DFT results

Compound & Space group & System & Method & Remark & Result & experimental value \\
\hline
zirconium oxide & P4$_2$/nmc & - & SevenNet-0 (machine-learned potential) & - & elastic stiffness c44 5.52 GPa; VRH Poisson's ratio 0.381; polycrystalline longitudinal elastic wave velocity v$_l$ 5.930 km/s; polycrystalline transverse sound velocity 2.603 km/s; elastic-constant Debye temperature T$_D$ 384.9 K & Poisson's ratio = 0.31 (298 K, partially stabilised with 3 mol% Y2O3); ZrO2 (phase not stated): longitudinal speed of sound = 7020 m/s, or 7.02 km/s (ceramic, sample density 5.70 g/cm3), transverse speed of sound = 3660 m/s (ceramic, sample density 5.70 g/cm3) \\
VSnS$_4$ & P2/m & - & HSEsol & - & magnetic moment 0.17 μ_B/atom & - \\
Li2BiSbO6 & R3 & +1.6% biaxial strain in the (0001) plane & DFT (PBEsol) & - & electron band mass 0.43 m_0 & - \\
ordered AlTe$_{0.5}$Se$_{0.5}$ & - & 2D form & PET-MAD-S 1.6 (machine-learned potential) & - & lowest optical phonon frequency at Γ (imaginary shown as negative) 56.23 cm⁻¹ & - \\
rhombohedral KNbO3 & R3m & at 6 GPa & GW (G0W0 from PBE) & - & calculated VBM–CBM gap 3.08 eV & - \\
germanium diselenide & P$\bar{3}$m1 & - & r2SCAN+rVV10 & - & mean atomic volume 23.1 Å3/atom & - \\
TiTaCo$_6$ & P4/mmm & - & DFT (PBEsol) & - & density of electronic states g(E) within roughly 0.2 eV on either side of the Fermi level 1.143 states/eV per atom; degree of spin polarisation around E$_F$ -60.05 %; largest atomic spin magnetic moment 1.015 μB & - \\
Cu3Au-type MnPt$_3$ & - & - & PW91 & - & density of electronic states g(E) within roughly 0.2 eV on either side of the Fermi level 0.811 states/eV per atom; mean carrier speed at the Fermi energy 4.164 10⁵ m/s; degree of spin polarisation around E$_F$ 17.62 %; largest atomic spin magnetic moment 3.851 μB & ordered moment = 3.6 μB (for Mn, 77 K, neutron diffraction with magnetization) \\
GeSi$_2$N$_4$ & Cc & -3% uniaxial deformation along [001] & DFT (PBEsol) & doubtful & harmonic mean of the directional hole effective masses 1.181 m_0 & - \\
GeSi$_{11}$ & Pmm2 & +3% uniaxial deformation along [010] & GFN1-xTB (tight binding) & - & calculated smallest valence-to-conduction band gap at the same k-point 0.313 eV & - \\
CdZn$_3$Se$_2$Te$_2$ & Pm & at a pressure of 0.5 GPa & DFT-LDA & - & electron band mass 0.07 m_0 & - \\
elemental silver & Fm$\bar{3}$m & - & SCAN & - & bulk modulus B$_0$ 112 GPa & bulk modulus = 105 GPa (adiabatic) \\
Cd$_2$ZnS$_2$Se & Imm2 & ε$_{biax}$ = -1.6% in the (010) plane & DFT (PBE) & - & mean atomic volume 24.7 Å3/atom & - \\
In4AlGaSe3S3 & Cm & +2% biaxial strain in the (001) plane & r2SCAN+D3(BJ) & doubtful & electron band mass 0.26 m_0 & - \\
Ca$_4$HfN$_4$ & P$\bar{1}$ & +2% (100) biaxial strain, out-of-plane dimension fixed & r2SCAN meta-GGA & - & calculated VBM–CBM gap 1.51 eV & - \\
ordered GaP$_{0.5}$As$_{0.5}$ & Cm & ε = +3% along [100], all other strain components zero & HSE06@PBE & - & calculated VBM–CBM gap 1.54 eV & unstrained GaP0.5As0.5 (alloy, F-43m): band gap = 2.0 eV (300 K) \\